First-principles data

Within PBEsol, CaMg2Bi2 (P-3m1) is found to have an average volume per atom of 29.5 Å³/atom. In the lab, it shows a volume of 29.57 Å³/atom (173 K, diffraction).
beryllonite (NaBePO4) (P2_1/c) was studied in LDA, where its average volume per atom equals 10.3 Å³/atom. In the lab, it shows a volume of 10.65 Å³/atom (diffraction).
Within SCAN, beta-GaS (P63/mmc) is found to have an average volume per atom of 22.3 Å³/atom. In experiments on it, the volume is 21.57 Å³/atom (diffraction).
Within PBE, vacancy-ordered double perovskite Rb2SnBr6 (Fm-3m) is found to have an average volume per atom of 37.0 Å³/atom.
chalcopyrite CuInS2 (I-42d) was studied in PBEsol, where its average volume per atom equals 20.8 Å³/atom. Measurements on it find a volume of 21.04 Å³/atom (diffraction).
Th3P4-type La3S4 was studied in r2SCAN0, where its average volume per atom equals 23.8 Å³/atom. Experiment gives it a volume of 23.76 Å³/atom (diffraction).
Zr2Ag (I4/mmm) was studied in revPBE, where its average volume per atom equals 21.9 Å³/atom. In experiments on it, the volume is 21.08 Å³/atom (diffraction).
Within r2SCAN, Ag2In2GeSe6 (Cc) is found to have an average volume per atom of 26.8 Å³/atom. When Ag2In2GeSe6 (Cc) is measured, the volume is 25.76 Å³/atom (diffraction).
Within HSEsol, Pd2Al (Pnma) is found to have an average volume per atom of 14.0 Å³/atom.
Within BLYP, fluorite-type CoSi2 (Fm-3m) is found to have an average volume per atom of 13.4 Å³/atom. Measurements on it find a volume of 12.87 Å³/atom (diffraction).
Within PBEsol, at 300 K with vibrations, on the crystal relaxed again in that, rutile SnO2 (P42/mnm) is found to have an average volume per atom of 12.3 Å³/atom. Experiment gives SnO2 (P42/mnm) a volume of 11.92 Å³/atom (diffraction).
Within PBE0, α-NaVO3 (C2/c) is found to have an average volume per atom of 14.3 Å³/atom. Experiment gives NaVO3 (Cc) a volume of 13.74 Å³/atom (diffraction).